Computed values

Crystal & Symmetry & Case & measured & Method & Remark & Result \\
\hline
KClO4 & Pnma & - & - & HSE06+D3 & - & electronic permittivity 2.15 \\
chalcopyrite copper gallium sulfide & - & - & electronic permittivity = 6.15 (chalcopyrite) & LDA & - & electronic permittivity 8.80 \\
orthorhombic LuFeO$_3$ & - & - & LuFeO3 (P63cm): ordered moment = 2.84 μB (for Fe, 6 K, neutron diffraction) & vdW-DF-cx & - & spin moment of Fe 3.48 μB \\
CaTa4O11 & P6322 & - & - & r2SCAN, corrected for spin-orbit coupling & - & formation energy -3.21 eV/atom \\
YAG (YAG) & - & - & - & r2SCAN0 & the highest polar mode's & TO phonon at Γ 811 cm⁻¹ \\
Zr$_2$InC MAX phase & - & - & bulk modulus = 127 GPa (MAX phase) & PBE0 & - & bulk modulus 130 GPa \\
Re4Si7 & Cm & - & - & revPBE & - & lattice constant a 23.340 Å; lattice constant b 3.167 Å; lattice constant c 8.363 Å; cell angle β 92.82 degrees \\
K2SiO3 & P21/c & - & - & optB86b-vdW & - & computed band gap 3.95 eV \\
tetragonal cesium superoxide & I4/mmm & - & - & AM05 & - & net magnetic moment 0.33 μB/atom \\
calcium zinc oxysulfide & P6$_3$mc & - & - & GGA-PBEsol & - & volume 16.9 Å³/atom \\
rhombohedral boron carbide & R$\bar{3}$m & at the r2SCAN+D4 geometry & refractive index = 3.231 (trigonal, at 589 nm) & r²SCAN & of the electrons alone, at long wavelengths & refractive index 2.80; birefringence 0.280 \\
cubic nickel chromite & - & - & volume = 10.24 Å³/atom (302 K, diffraction) & optB86b-vdW & - & volume 10.1 Å³/atom \\
K2SO4 & Pnma & - & volume = 15.22 Å³/atom (100 K, diffraction) & RPBE & - & volume 18.0 Å³/atom \\
wolframite-type manganese molybdate & - & - & - & r2SCANh & - & computed band gap 2.24 eV \\
Zn2MoO4(TeO3) & P21 & - & - & vdW-DF2 & - & formation energy -1.79 eV/atom \\
Ba$_3$P$_3$O$_{10}$Cl & Pca2$_1$ & - & volume = 16.64 Å³/atom (293 K, diffraction) & GGA-PBE & - & volume 17.3 Å³/atom \\